First-principles data

Crystal; Symmetry; System; experiment; Theory; Result
magnesium lanthanum vanadium oxide MgLa2VO6; R-3; -; -; PBE+U; "a 5.630 Å; c 13.39 Å"
CdZnSn2O6; R3; -2.4% biaxial strain in the (0001) plane; -; DFT-PBE; "a 5.347 Å; c 15.04 Å; density 6.839 g cm⁻³; avg. NN distance rNN 2.069 Å; distance from zinc to the closest atom in its first coordination shell 2.060 Å; longest Zn–X distance (X = first-shell neighbor) 2.060 Å"
Ag-Cu-Sn compound Ag5CuSn2; Pmm2; under uniaxial strain of +1.5% in the [100] direction; -; DFT-r2SCAN; "a 4.789 Å; unit cell dimension b 5.857 Å; c 5.175 Å; density 9.613 g cm⁻³; avg. NN distance rNN 2.885 Å; distance from copper to the closest atom in its first coordination shell 2.899 Å"
BePb4SSe4; I4mm; -; -; rev-vdW-DF2; "a 4.268 Å; c 29.41 Å; density 7.352 g cm⁻³; avg. NN distance rNN 2.631 Å; distance from selenium to the closest atom in its first coordination shell 2.243 Å; longest Se–X distance (X = first-shell neighbor) 3.021 Å"
niobium arsenide NbAs; I4_1md; +2% equibiaxial strain in (110); "unstrained NbAs (I41md): a = 3.45, c = 11.671 Å (single crystal, 295 K, single-crystal X-ray diffraction); unstrained NbAs (tetragonal, I41md): density 7.93 g/cm³"; DFT-PBEsol; "a 3.461 Å; c 11.83 Å; density 7.871 g cm⁻³; avg. NN distance rNN 2.603 Å; distance from niobium to the closest atom in its first coordination shell 2.603 Å; longest Nb–X distance (X = first-shell neighbor) 2.666 Å"
hafnium titanium nickel silicide Hf2TiNiSi4; Pm; -; -; DFT-r2SCAN; "a 5.036 Å; unit cell dimension b 3.700 Å; c 6.825 Å; density 7.647 g cm⁻³; avg. NN distance rNN 2.432 Å; conventional-cell β 100.5 deg"
zirconium tin selenide ZrSnSe4; C2/m; under uniaxial strain of +2% in the [001] direction; -; r²SCAN+D3(BJ); "a 13.90 Å; unit cell dimension b 3.780 Å; c 6.822 Å; density 5.530 g cm⁻³; avg. NN distance rNN 2.690 Å; distance from selenium to the closest atom in its first coordination shell 2.684 Å"
barium iron oxide BaFe2O4; P6_322; -; BaFe2O4 (hexagonal, P63/mmc): density 4.78 g/cm³ (298 K, X-ray); DFT-PBEsol; "a 5.298 Å; c 8.886 Å; density 4.812 g cm⁻³; avg. NN distance rNN 1.964 Å"
titanium cobalt germanide Ti6Co16Ge7; Fm-3m; -; -; DFT-PBE; a 11.31 Å
niobium tungsten sulfide NbW3S8; P-6m2; -; -; rev-vdW-DF2; "a 3.208 Å; c 24.61 Å; density 6.820 g cm⁻³; avg. NN distance rNN 2.431 Å"
Fe-Co-Ni compound Fe2CoNi; P4/mmm; -; -; DFT-PBE; "a 2.908 Å; c 5.440 Å; density 8.279 g cm⁻³; avg. NN distance rNN 2.463 Å; distance from cobalt to the closest atom in its first coordination shell 2.462 Å; longest Co–X distance (X = first-shell neighbor) 2.908 Å"
SnGeSi2O8; Cmmm; pressure: 20 GPa; -; DFT-PBEsol; "a 5.998 Å; unit cell dimension b 6.124 Å; c 5.663 Å; density 5.995 g cm⁻³; avg. NN distance rNN 1.783 Å; distance from oxygen to the closest atom in its first coordination shell 1.728 Å"
Ti5Nb2N7; C2/m; C2/m order with 48% unlike pairs; -; DFT-PBE; "a 10.10 Å; unit cell dimension b 3.036 Å; c 9.124 Å; density 6.241 g cm⁻³; avg. NN distance rNN 2.119 Å; conventional-cell β 95.70 deg"
gray As; R-3m; under uniaxial strain of +2.4% in the [1-100] direction; "unstrained As (A7, R-3m): a = 3.77, c = 10.56 Å; unstrained As (gray, R-3m): density 5.78 g/cm³ (298 K)"; PBE+D3(BJ); "a 3.850 Å; c 10.01 Å; density 5.906 g cm⁻³; avg. NN distance rNN 2.533 Å; distance from arsenic to the closest atom in its first coordination shell 2.533 Å; longest As–X distance (X = first-shell neighbor) 2.579 Å"
Mn-Fe-Sn compound Mn5FeSn2; Amm2; under uniaxial strain of +1% in the [010] direction; -; DFT-PBEsol; "a 4.213 Å; unit cell dimension b 5.423 Å; c 9.252 Å; density 8.924 g cm⁻³; avg. NN distance rNN 2.483 Å; distance from tin to the closest atom in its first coordination shell 2.684 Å"
K2Na2V2O5; P21/c; -; -; PBE+U; "a 6.404 Å; unit cell dimension b 6.119 Å; c 9.600 Å; conventional-cell β 103.2 deg"